Simulation summary

Q: What does PBEsol give for ordered Mg0.5Zn0.5O (R-3m) (-1.2% uniaxial strain along [0001])?
A: The average electron effective mass is 0.26 mₑ.

Task: estimate the PBEsol result for ScGaInAlO6 (Cm) (-0.8% uniaxial strain along [010]) (remark: doubtful).
Answer: directionally averaged hole effective mass (harmonic mean) 2.005 mₑ

Task: estimate the LDA result for TaNbCN (R3m) (remark: doubtful: it includes the strain energy of another functional's geometry).
Answer: formation energy per atom -1.06 eV atom⁻¹

Q: What does PET-OMat-S (machine-learned potential) give for ScAlO3 (scandium aluminate) (C2/m) (-0.75% biaxial strain in the (001) plane)?
A: The V/N is 10.6 A^3/atom.
Measurements on unstrained ScAlO3 (Pnma) find a volume of 9.30 Å³/atom (293 K, diffraction).

Task: estimate the r2SCAN result for ordered W0.4Mo0.6 (C2/m) (+1.5% uniaxial strain along [100]).
Answer: longest W bond length in the first coordination shell 2.760 Å and average transverse strain -0.405 %

Task: estimate the MACE-MPA-0 (machine-learned potential) result for ordered In0.5Ga0.5N (P3m1).
Answer: V/N 13.9 A^3/atom

Task: estimate the LDA+SOC result for zinc-blende boron phosphide.
Answer: directionally averaged hole effective mass (harmonic mean) 0.282 mₑ

Task: estimate the PBEsol result for Cd2ZnS3 (C2) (+1% biaxial strain in the (001) plane).
Answer: average electron effective mass 0.13 mₑ

Q: What does PBEsol give for L12 Fe3Ni (Pm-3m) (-1.2% biaxial strain in the (111) plane)?
A: The lattice parameter a is 3.460 Å, the density ρ is 9.073 g/cm3, the average nearest-neighbor distance is 2.434 Å, the shortest Fe nearest-neighbour distance is 2.434 Å, the longest Fe bond length in the first coordination shell is 2.459 Å and the strain along the (111) plane normal is 0.356 %.

Q: What does r2SCAN+D3(BJ) give for ordered W0.5Mo0.5SSe (Pm)?
A: The V/N is 19.2 A^3/atom.

Q: What does PBEsol give for BaPbSn2O6 (P4/mmm)?
A: The isotropic shear modulus μ (Hill approximation) is 89.89 GPa, the VRH-averaged elastic modulus E is 226.4 GPa, the VRH Poisson's ratio is 0.259, the longitudinal wave velocity of the polycrystalline aggregate is 5.820 km s⁻¹ and the transverse elastic wave velocity in the polycrystal is 3.318 km s⁻¹.

Q: What does PBEsol give for CsTlF3 (Fm-3m)?
A: The V/N is 21.2 A^3/atom.

Q: What does PBEsol give for ordered Cd0.5Zn0.5O (P3m1) (+1% uniaxial strain along [0001])?
A: The average transverse strain is -0.413 %.

Task: estimate the HSE06@PBE result for YKO2 (P63/mmc) (at 1.5 GPa).
Answer: calculated band gap Eg 2.74 eV

Task: estimate the PBE result for Hf3ZrO8 (P-4m2) (+2% biaxial strain in the (100) plane, other dimensions held).
Answer: calculated min. direct gap 4.280 eV

Task: estimate the CHGNet 0.3.0 (machine-learned potential) result for Cd5ZnO6 (P-3m1) (+3% biaxial strain in the (0001) plane).
Answer: E(ε) − E(0) 11.22 meV per atom and average of the two in-plane principal stresses (tension taken as positive) 4.467 GPa